Task: estimate the DFT-PBEsol result for GaBAs2 in #115 (pressurized to 12 GPa).
Answer: atomic volume 16.1 Å^3/atom

Task: estimate the DFT-PBEsol result for Ga5P3As2 in I-4m2.
Answer: polycrystalline shear modulus in the Voigt-Reuss-Hill approximation 49.00 GPa, VRH Young's modulus 121.7 GPa, second-order elastic constant C11 152.5 GPa, second-order elastic constant C12 27.58 GPa and second-order elastic constant C13 55.64 GPa

Task: estimate the AFQMC result for Na2HOBr in #11.
Answer: cohesive energy 3.372 eV/atom

Task: estimate the DFT (r2SCAN) result for Ti4MoWC4 in Pm (-0.75% biaxial strain in the (001) plane).
Answer: maximum first-shell bond length around titanium 2.180 Å and perpendicular strain ε_⊥ along the (001) normal 0.429 %

Task: estimate the DFT (r2SCAN) result for Ta2W2MoN5 in #156 (under uniaxial strain of +0.8% in the [0001] direction).
Answer: density of states within about 0.2 eV of the Fermi energy 0.422 states/eV per atom, E_strain 1.187 meV/atom and axial stress under uniaxial loading (tensile positive) 4.402 GPa

Task: estimate the r²SCAN+rVV10 result for Ca2TeI2 in #166.
Answer: lowest zone-center optical phonon frequency (negative if imaginary) 49.57 cm-1

Q: What does SCAN give for Nb3W in #223 (+3.38% [001]/[110] shear strain)?
A: The density of states within about 0.2 eV of the Fermi energy is 1.153 states/eV per atom.

Q: What does AM05 give for Sc2TiSnN in #123?
A: The density of states within about 0.2 eV of the Fermi energy is 0.854 states/eV per atom.

Task: estimate the DFT (r2SCAN) result for MgZn4Te4Se in #82.
Answer: atomic volume 28.3 Å^3/atom

Q: What does r²SCAN+D3(BJ) give for IF3 in #36 (pressurized to 2 GPa)?
A: The atomic volume is 15.9 Å^3/atom.

Q: What does TM give for HfRhSi2 in #31?
A: The atomic volume is 14.8 Å^3/atom.

Q: What does DFT-PBEsol give for Y3PtNi2 in #123?
A: The formation energy per atom is -0.62 eV/atom.

Q: What does DFT (r2SCAN) give for Co3Rh in Pm-3m (remark: without LO-TO splitting)?
A: The top zone-centre optical mode is 249 cm-1.

Q: What does PET-OMAD-S (machine-learned potential) give for AuCu2Zn in #139?
A: The polycrystalline shear modulus in the Voigt-Reuss-Hill approximation is 36.77 GPa, the VRH Young's modulus is 101.4 GPa, the second-order elastic constant C11 is 169.6 GPa, the second-order elastic constant C12 is 132.3 GPa, the second-order elastic constant C13 is 122.9 GPa and the second-order elastic constant C33 is 166.2 GPa.

Task: estimate the DFT (LDA) result for Cr3WSb8 in P422.
Answer: density of states within about 0.4 eV of the Fermi energy 0.723 states/eV per atom, spin polarization P close to the Fermi level 19.40 % and largest local magnetic moment (spin contribution) 2.872 μB

Task: estimate the SevenNet-l3i5 (machine-learned potential) result for Rb2SeBr4 in #139.
Answer: atomic volume 41.5 Å^3/atom

Task: estimate the PBEsol+DMFT result for RhAg4 in I4/m (+2.4% uniaxial strain along [001]).
Answer: theoretical E_gap 0.00 eV

Task: estimate the DFT (r2SCAN) result for Au3Ag3Sn2 in #187.
Answer: density of states within about 0.2 eV of the Fermi energy 0.257 states/eV per atom

Q: What does DFT-PBEsol give for Hf4AsSnN2 in P-6m2?
A: The atomic volume is 15.6 Å^3/atom.

Q: What does PET-OMAD-S (machine-learned potential) give for NiAs-type ScTe in P63/mmc?
A: The bulk modulus B_0 is 63 GPa.

Q: What does PET-MAD-S 1.6 (machine-learned potential) give for GaAl3N2Sb2 in #115?
A: The atomic volume is 18.4 Å^3/atom.

Q: What does DFT (r2SCAN) give for HgWO4 in #15?
A: The atomic volume is 13.7 Å^3/atom.
In experiments on it, the volume is 13.47 Å³/atom (295 K, diffraction).

Task: estimate the vdW-DF result for Cu3ZnGa2 in #123.
Answer: density of states within about 0.2 eV of the Fermi energy 0.217 states/eV per atom

Q: What does r²SCAN+D3(BJ) give for Bi2OS2 in P4/nmm (+3% biaxial strain in the (110) plane, other dimensions held)?
A: The E_strain is 18.89 meV/atom and the mean in-plane normal stress in the tension-positive convention is 4.222 GPa.

Q: What does DFT-PBEsol give for Zr2Nb2CN3 in #99?
A: The theoretical E_gap is 0.00 eV.

Q: What does DFT (LDA) give for Ca6Se3O2 in C2/m?
A: The lowest zone-center optical phonon frequency (negative if imaginary) is 86.41 cm-1.

Q: What does PET-OMat-S (machine-learned potential) give for Ga4In in C2/m?
A: The polycrystalline shear modulus in the Voigt-Reuss-Hill approximation is 5.96 GPa, the VRH Young's modulus is 17.13 GPa, the ν_VRH is 0.436, the longitudinal sound velocity v_l (polycrystalline) is 2.960 km s⁻¹, the speed of sound (shear waves, polycrystal) is 0.999 km s⁻¹ and the Debye temperature (elastic) is 120.9 K.

Q: What does DFT (r2SCAN) give for CuYTe2 in #122?
A: The effective mass of electrons is 1.42 m_e.

Q: What does DFT-PBEsol give for Cu2MnSiSe2Te2 in Fmm2?
A: The atomic volume is 23.5 Å^3/atom.

Task: estimate the DFT (LDA) result for LaYO2H2 in #115 ((2+2) SL).
Answer: average electronic part of the relative permittivity 5.047, direction-averaged n(0) 2.247 and birefringence (n_e − n_o) 0.009

Q: What does HSE06+BSE give for LaHfNbO6 in #163 (remark: doubtful)?
A: The E_b (lowest direct exciton) is 0.911 eV, the lowest bright exciton energy is 4.657 eV and the refractive index at 589 nm including excitonic effects is 2.167.

Task: estimate the PET-OMat-S (machine-learned potential) result for Ga3As2Sb in #186.
Answer: lattice thermal conductivity (κ_xx + κ_yy + κ_zz)/3 at 300 K 13.67 W/m·K, lattice thermal conductivity κ_⊥ (normal to c) at 300 K 15.39 W/m·K, c-axis κ_lat at 300 K 10.22 W/m·K and isotropic average of the lattice thermal conductivity tensor at 300 K in the absence of isotopic disorder 13.90 W/m·K